Calculated properties

[ωB97X] C4H8N10O8 (P-1), -0.8% biaxial strain in the (010) plane: computed band gap = 8.6 eV
[DFT (r2SCAN)] Pb5Bi2OSe (P4/mmm): mean density of states in a window of roughly ±0.2 eV centred on E_F = 0.189 states/eV per atom, G_Hill = 19.77 GPa, Hill Young's modulus E_H = 52.45 GPa, single-crystal elastic constant C11 = 86.40 GPa, single-crystal elastic constant C12 = 30.51 GPa, single-crystal elastic constant C13 = 29.99 GPa
[DFT (PBEsol)] Au2In2SnSb (R3m): mean density of states in a window of roughly ±0.2 eV centred on E_F = 0.336 states/eV per atom, G_Hill = 11.21 GPa, Hill Young's modulus E_H = 32.06 GPa, single-crystal elastic constant C11 = 92.35 GPa, single-crystal elastic constant C12 = 64.07 GPa, single-crystal elastic constant C13 = 70.16 GPa
[DFT (LDA)] calcium nitride chloride (R-3m), +1.5% shear deformation between [1-100] and [11-20]: strain energy per atom = 0.649 meV per atom, shear stress = 0.773 GPa
[TM] Au3Cu2 (R-3m), at the lattice parameters of Pd3Cu2 (remark: doubtful: the cell isn't fully relaxed): computed band gap = 0.0 eV
[DFT (PBEsol)] MgCdZn4Te6 (P3m1): B_0 = 46 GPa
[DFT (PBEsol)] La4Ti3O12 (R-3), biaxially strained by -0.8% in the (0001) plane: V/N = 12 Å³ per atom [experiment: unstrained La4Ti3O12 (R-3): volume 12.33 Å³/atom (diffraction)]
[hybrid DFT (HSE06)] B-tantalum pentoxide, biaxially strained by +1.5% in the (001) plane: V/N = 12 Å³ per atom [experiment: unstrained Ta2O5 (Pmmm): volume 12.73 Å³/atom (diffraction)]
[SevenNet-l3i5 (machine-learned potential)] NaCl-type cupric oxide: longitudinal sound velocity v_l (polycrystalline) = 5.627 km s⁻¹, transverse elastic wave velocity in the polycrystal = 2.279 km s⁻¹, Θ_D (elastic) = 362.6 K [experiment: CuO (C2/c): Debye temperature 390 K (calorimetric, low-temperature heat capacity)]
[r2SCAN0] C5RuSe5 (C2/c): computed E_g (direct) = 2.728 eV
[PET-OMAD-S (machine-learned potential)] dimagnesium carbide (Fm-3m): longitudinal sound velocity v_l (polycrystalline) = 8.846 km s⁻¹, transverse elastic wave velocity in the polycrystal = 5.489 km s⁻¹, Θ_D (elastic) = 759.8 K
[PET-OMat-S (machine-learned potential)] Ga5NAs3Sb (R3m): B_0 = 59 GPa